Calculated properties

Ga2 In4 Se3 Te3 [P3m1, trigonal], neutral Ga on the Se site (site 2 of 3), 36-atom host supercell by HSE06+D3(BJ) (remark: doubtful: a hybrid seldom loses a moment, so this one has probably kept a false state from its start) => calculated largest energy gap near the Fermi level 0.937 eV, calculated HOMO-LUMO energy gap ΔEHL 0.000 eV, total spin moment per cell 0.000 μB, largest local magnetic moment (spin contribution) 0.000 μB
B20 RuGe [P213] by HSE03 => calculated largest energy gap near the Fermi level 0.475 eV, calculated HOMO-LUMO energy gap ΔEHL 0.475 eV; vs experimental value: band gap = 0.15 eV (B20 cubic, ceramic, electrical resistivity)
Al1 As1 In3 P3 [Cm, monoclinic], neutral In on the P site (site 1 of 2), 32-atom host supercell by HSE06 hybrid DFT (remark: doubtful: the moment doesn't fit the electron count, so bands are partly filled on this k-mesh) => calculated largest energy gap near the Fermi level 0.263 eV, calculated HOMO-LUMO energy gap ΔEHL 0.000 eV, total spin moment per cell 1 μB, largest local magnetic moment (spin contribution) 0.134 μB
Cd5 Mg1 S5 Se1 [P3m1, trigonal] by HSE06 hybrid DFT => calculated largest energy gap near the Fermi level 1.872 eV, calculated HOMO-LUMO energy gap ΔEHL 1.872 eV
MgCu2SiS4 [Pmn21], Na substituting for Mg, 1 in 4 by HSE06 hybrid DFT (remark: doubtful: a hybrid seldom loses a moment, so this one has probably kept a false state from its start) => calculated largest energy gap near the Fermi level 3.129 eV, calculated HOMO-LUMO energy gap ΔEHL 0.000 eV, total spin moment per cell 0.000 μB, largest local magnetic moment (spin contribution) 0.000 μB; vs experimental value: undoped MgCu2SiS4 (orthorhombic, Pmn21): band gap = 3.2 eV
RbBrF2 [R-3m] by revM11 => calculated largest energy gap near the Fermi level 9.911 eV, calculated HOMO-LUMO energy gap ΔEHL 9.911 eV
Al4 As3 Ga4 P5 [Pmm2, orthorhombic], neutral P on the Ga site (site 2 of 4), 32-atom host supercell by r²SCANh (remark: doubtful) => calculated largest energy gap near the Fermi level 0.745 eV, total spin moment per cell 0.000 μB
Ag1 Al1 S1 Se1 [I212121, orthorhombic] by DD-RSH-CAM => calculated largest energy gap near the Fermi level 3.208 eV, calculated HOMO-LUMO energy gap ΔEHL 3.208 eV
HfO2 [Pca21], Ca substituting for Hf, 1 in 8 by optB88-vdW => calculated largest energy gap near the Fermi level 3.767 eV, calculated HOMO-LUMO energy gap ΔEHL 0.306 eV; vs experimental value: HfO2 (phase not stated): band gap = 6.0 eV (gate oxide)
Cd1 Pb1 Rb2 [Cmcm, orthorhombic], Pb-site Sb, 1 of 8 replaced by r²SCAN+rVV10 => calculated largest energy gap near the Fermi level 0.208 eV, calculated HOMO-LUMO energy gap ΔEHL 0.000 eV
Cr1 Ga1 O6 V2 [R3, rhombohedral], neutral vanadium on the Cr site, 40-atom host supercell by HSE06 hybrid DFT => calculated largest energy gap near the Fermi level 2.502 eV, calculated HOMO-LUMO energy gap ΔEHL 2.502 eV, total spin moment per cell 5 μB, largest local magnetic moment (spin contribution) 2.541 μB
Al4 In2 P5 Sb1 [Cm, monoclinic] by DFT (PBEsol) => calculated largest energy gap near the Fermi level 0.432 eV, calculated HOMO-LUMO energy gap ΔEHL 0.432 eV
Cl1 K1 Mo1 O5 P1 [P4/nmm, tetragonal] by r²SCAN+D3(BJ)-ATM => calculated largest energy gap near the Fermi level 1.671 eV, calculated HOMO-LUMO energy gap ΔEHL 1.033 eV
CaC2-III [C2/m] by DFT-LDA => calculated largest energy gap near the Fermi level 2.090 eV, calculated HOMO-LUMO energy gap ΔEHL 2.090 eV
LiBeN [P21/c] by optB88-vdW => calculated largest energy gap near the Fermi level 2.865 eV, calculated HOMO-LUMO energy gap ΔEHL 2.865 eV
ordered Li2Te0.25S0.75 [Pm-3m, cubic], Te-site As, 1 of 4 replaced by HSE06+D3(BJ) => calculated largest energy gap near the Fermi level 2.766 eV, calculated HOMO-LUMO energy gap ΔEHL 0.000 eV, total spin moment per cell 1 μB, largest local magnetic moment (spin contribution) 0.313 μB
titanium trisulfide [P21/m, monoclinic], S-site Ni (site 3 of 3), 1 of 24 replaced by GFN1-xTB (tight binding) (remark: doubtful: it relaxed to a cell whose proportions differ from the given one's by over 8%) => calculated largest energy gap near the Fermi level 0.372 eV, calculated HOMO-LUMO energy gap ΔEHL 0.372 eV; vs experimental value: undoped TiS3 (P21/m): band gap = 1.3 eV
As2 Ga1 K2 Li1 [Cmce, orthorhombic] by PBEsol+D3 => calculated largest energy gap near the Fermi level 0.818 eV, calculated HOMO-LUMO energy gap ΔEHL 0.818 eV
Bi1 Nb1 O6 Sr2 [R3, rhombohedral], neutral O self-interstitial, 30-atom host supercell by DFT-LDA => calculated largest energy gap near the Fermi level 1.215 eV, calculated HOMO-LUMO energy gap ΔEHL 0.535 eV
Br2 Co1 H4 O2 [C2/m, monoclinic], neutral Co on the Br site, 27-atom host supercell by HSE12s (remark: doubtful) => calculated largest energy gap near the Fermi level 2.675 eV
Ga2 In3 N8 Sc3 [P2/m, monoclinic] by LDA (VWN) => calculated largest energy gap near the Fermi level 1.248 eV, calculated HOMO-LUMO energy gap ΔEHL 1.248 eV
As1 Mg2 P3 Si2 [C2, monoclinic] by DFT-LDA => calculated largest energy gap near the Fermi level 1.321 eV, calculated HOMO-LUMO energy gap ΔEHL 1.321 eV
Fr3 Mn1 O4 [Imm2, orthorhombic], O-site Cl (6-fold site), 1 of 16 replaced by PBE0-1/3 (remark: doubtful: the cell isn't fully relaxed) => calculated largest energy gap near the Fermi level 4.827 eV, calculated HOMO-LUMO energy gap ΔEHL 4.827 eV, total spin moment per cell 9 μB, largest local magnetic moment (spin contribution) 2.471 μB
ordered Sn0.5Ge0.5Te [Cm, monoclinic], neutral Sn on the Ge site (site 3 of 4), 48-atom host supercell by HSE06 hybrid DFT => calculated largest energy gap near the Fermi level 0.442 eV, calculated HOMO-LUMO energy gap ΔEHL 0.442 eV
chalcopyrite-type zinc silicon phosphide, P-site Cl, 1 of 16 replaced by DFT (PBEsol) => calculated largest energy gap near the Fermi level 0.535 eV, calculated HOMO-LUMO energy gap ΔEHL 0.399 eV; vs experimental value: undoped ZnSiP2 (chalcopyrite, I-42d): band gap = 2.07 eV
stannite Cu2HgGeS4 [I-42m, tetragonal], Cu-site Si, 25% Si doping by LAK => calculated largest energy gap near the Fermi level 0.994 eV, calculated HOMO-LUMO energy gap ΔEHL 0.000 eV; vs experimental value: undoped Cu2HgGeS4 (high-temperature orthorhombic, Pmn21): band gap = 1.6 eV
Mo2 Te8 V1 W1 [P-6m2, hexagonal] by B1WC (remark: doubtful) => calculated largest energy gap near the Fermi level 0.738 eV, calculated HOMO-LUMO energy gap ΔEHL 0.738 eV
Cs2PtH4 [P42/mnm], Fe substituting for Pt, 1 in 4 by HSE06 hybrid DFT => calculated largest energy gap near the Fermi level 2.613 eV, calculated HOMO-LUMO energy gap ΔEHL 2.613 eV, total spin moment per cell 2 μB, largest local magnetic moment (spin contribution) 2.049 μB
vanadyl molybdate [P4/n, tetragonal] by B1WC => calculated largest energy gap near the Fermi level 1.877 eV, calculated HOMO-LUMO energy gap ΔEHL 1.877 eV, largest local magnetic moment (spin contribution) 0.961 μB; vs experimental value: band gap = 1.6 eV (photoacoustic spectroscopy), ordered moment = 0.41 μB (for V, 2 K, neutron powder diffraction)
Al1 Ga6 In1 P8 [P1, triclinic], neutral Ga-site vacancy (site 4 of 6), 32-atom host supercell by HSE06 hybrid DFT => calculated largest energy gap near the Fermi level 0.765 eV, calculated HOMO-LUMO energy gap ΔEHL 0.000 eV
Y12Sc12ON23 [C2] by HSE06 hybrid DFT => calculated largest energy gap near the Fermi level 1.007 eV, calculated HOMO-LUMO energy gap ΔEHL 0.000 eV
HPbOI, P substituting for O in a sheet, 25% P by DFT (PBEsol) => calculated largest energy gap near the Fermi level 0.942 eV, calculated HOMO-LUMO energy gap ΔEHL 0.000 eV